DFT (r2SCAN) gives NaLi2YP2 (No. 164) a hole mass (harmonic mean over directions) of 0.321 m_e.

r2SCAN+D3(BJ) predicts that SeS (selenium monosulfide) (No. 1) ((001)-plane biaxial strain: +3%) (remark: doubtful: it relaxed to a cell whose proportions differ from the given one's by over 8%) has a hole mass (harmonic mean over directions) of 0.650 m_e, an energy relative to the unstrained cell of 2.064 meV/atom and a mean in-plane stress, positive in tension of 0.485 GPa.

LMBJ predicts that Mg2Hg2ZnSe5 (No. 160) has a hole mass (harmonic mean over directions) of 0.364 m_e.

SCAN predicts that InGaAlN3 (No. 107) has a hole mass (harmonic mean over directions) of 0.695 m_e.

DFT (PBEsol) gives P3Cl14Br (I4/m) (remark: doubtful) a hole mass (harmonic mean over directions) of 2.771 m_e.

DFT (PBEsol) gives Cu4B4TeSSe6 (P1) a hole mass (harmonic mean over directions) of 0.333 m_e.

SCAN predicts that GaAlPSb (No. 26) has a hole mass (harmonic mean over directions) of 0.218 m_e.

mTASK predicts that O1-nickel(IV) oxide (No. 164) (-1.5% [0001] uniaxial strain) has a hole mass (harmonic mean over directions) of 3.064 m_e.

DFT (PBEsol) gives Sr2SnO4 (distrontium stannate) (No. 14) (-0.8% [010] uniaxial strain) (remark: doubtful) a hole mass (harmonic mean over directions) of 2.851 m_e.

OFR2 predicts that SbOBr (antimonyl bromide) (No. 129) ((001)-plane biaxial strain: +3%) has a hole mass (harmonic mean over directions) of 0.833 m_e.

mBJ gives Sn3P4 (No. 215) ((111)-plane biaxial strain: +1.6%) a hole mass (harmonic mean over directions) of 0.369 m_e and a median energy of the optical transitions of 3.995 eV.

DFT (PBEsol) predicts that Y6IrO12 (No. 148) (+4.5% [0001] uniaxial strain) (remark: doubtful) has a hole mass (harmonic mean over directions) of 3.145 m_e.

N12 gives Tl2MnF4 (No. 139) a hole mass (harmonic mean over directions) of 1.359 m_e and a largest spin moment on one atom of 4.509 μB.

r2SCAN-L gives Sb4O2S2TeSe (No. 2) (P-1 site ordering, fraction of unlike pairs = 100%) a hole mass (harmonic mean over directions) of 0.562 m_e.

DFT (r2SCAN) gives Ba2SrV2O8 (No. 166) a hole mass (harmonic mean over directions) of 2.548 m_e.

r2SCAN+D3(BJ) predicts that ICl3 (iodine(III) chloride) (No. 2) has a hole mass (harmonic mean over directions) of 2.037 m_e.

DFT (PBEsol) predicts that CaCu2In2S5 (No. 1) (remark: doubtful: the gap is so narrow that the bands may be inverted) has a hole mass (harmonic mean over directions) of 0.319 m_e.

rev-vdW-DF2 predicts that Sr2Pb4O4BrCl3 (No. 1) has a hole mass (harmonic mean over directions) of 3.136 m_e.

GFN1-xTB (tight binding) predicts that ZrS3 (zirconium trisulphide) (No. 63) (remark: doubtful: it relaxed to a cell whose proportions differ from the given one's by over 8%) has a hole mass (harmonic mean over directions) of 1.706 m_e. Experiment gives ZrS3 (P21/m) a hole mass of 0.87 m_e (along b, nano-ARPES).

GAM gives Ca2BiInS5 (No. 36) a hole mass (harmonic mean over directions) of 0.679 m_e.

DFT (r2SCAN) gives ZnSiO3 (zinc metasilicate) (No. 167) a hole mass (harmonic mean over directions) of 2.028 m_e.

DFT (PBEsol) gives Ba2Ca2AsBiS (No. 107) a hole mass (harmonic mean over directions) of 0.198 m_e.

DFT (PBEsol) predicts that Cu2InAlO4 (No. 10) ((100)-plane biaxial strain: +0.5%) (remark: doubtful) has a hole mass (harmonic mean over directions) of 1.156 m_e.

r2SCAN+D3(BJ) predicts that Si2H7N3O2 (No. 2) (remark: doubtful) has a hole mass (harmonic mean over directions) of 7.579 m_e.